DFT results

Calculations on NbNiAl2 [I-4m2, #119] (shear strain of +4.5% between the [110] and [001] directions) with DFT (r2SCAN) yield a density of states within about 0.2 eV of the Fermi level of 0.806 states/eV per atom, a mean Fermi velocity of 3.083 10⁵ m/s, an energy relative to the unstrained cell of 4.435 meV/atom and a shear stress of 2.241 GPa.
Calculations on Ti2CuAl [Cmmm] (at 4 GPa) with DFT-PBE yield a density of states within about 0.2 eV of the Fermi level of 1.024 states/eV per atom and a mean Fermi velocity of 3.028 10⁵ m/s.
With PBE+D3(BJ), we obtain for Al2NP [P3m1] a density of states within about 0.2 eV of the Fermi level of 0.257 states/eV per atom.
Calculations on ScZnTlC2 [P-4m2, #115] with WC (remark: doubtful) yield a density of states within about 0.2 eV of the Fermi level of 0.242 states/eV per atom.
Calculations on Sn2STe [Pm, #6] (cell parameters taken from Ge2STe) with DFT-PBEsol yield a density of states within about 0.2 eV of the Fermi level of 0.188 states/eV per atom and a mean Fermi velocity of 5.881 10⁵ m/s.
Calculations on MoF [Fm-3m, #225] (under 10 GPa pressure) with optB88-vdW yield a density of states within about 0.2 eV of the Fermi level of 1.416 states/eV per atom and a mean Fermi velocity of 3.621 10⁵ m/s.
With vdW-DF-cx, we obtain for L12 Fe3Pt [Pm-3m] a density of states within about 0.2 eV of the Fermi level of 1.148 states/eV per atom, a mean Fermi velocity of 3.191 10⁵ m/s, a spin polarisation near the Fermi level of -37.96 % and a largest spin moment on one atom of 2.597 μB. In the lab, it shows an ordered moment of 2.7 μB (for Fe).
With AM05, we obtain for 2H-Ag (ε_biax = +1.5% in the (0001) plane) a density of states within about 0.2 eV of the Fermi level of 0.297 states/eV per atom and a mean Fermi velocity of 12.99 10⁵ m/s.
With WC, we obtain for AuAg2Pd3 [Amm2, #38] a density of states within about 0.2 eV of the Fermi level of 0.491 states/eV per atom.
With revTPSS, we obtain for VPtSSe3 [P3m1] (+1.6% biaxial strain in the (0001) plane) a density of states within about 0.2 eV of the Fermi level of 0.415 states/eV per atom, a spin polarisation near the Fermi level of 76.77 % and a largest spin moment on one atom of 1.430 μB.
Calculations on FeB-type ZrSi with DFT-PBEsol yield a density of states within about 0.2 eV of the Fermi level of 0.256 states/eV per atom.
Calculations on AgCuAl2 [P-6m2, #187] ((0001) biaxial strain, ε_∥ = -1.5%, ε_⊥ = 0) with DFT-PBE yield a density of states within about 0.2 eV of the Fermi level of 0.229 states/eV per atom and a mean in-plane stress, positive in tension of -3.893 GPa.
With DFT (r2SCAN), we obtain for tetragonal Fe2As [P4/nmm] a density of states within about 0.2 eV of the Fermi level of 0.663 states/eV per atom, a spin polarisation near the Fermi level of -34.34 % and a largest spin moment on one atom of 2.836 μB. In experiments on Fe2As (P4/nmm), the ordered moment is 1.28 μB (for Fe, neutron diffraction).
With rSCAN, we obtain for InH2F [P4/mmm, #123] (ε_biax = -0.5% in the (001) plane) a density of states within about 0.2 eV of the Fermi level of 0.058 states/eV per atom.
With r2SCAN+rVV10, we obtain for SrCaCr2O5 [Pmmm, #47] (remark: not the ground state) a density of states within about 0.2 eV of the Fermi level of 0.540 states/eV per atom, a spin polarisation near the Fermi level of 85.46 % and a largest spin moment on one atom of 2.533 μB.
With DFT (LDA), we obtain for CaF2-type CoSi2 ((001) biaxial strain, ε_∥ = +1%, ε_⊥ = 0) a density of states within about 0.2 eV of the Fermi level of 0.340 states/eV per atom, a mean Fermi velocity of 7.522 10⁵ m/s, an energy relative to the unstrained cell of 3.343 meV/atom and a mean in-plane stress, positive in tension of 4.125 GPa.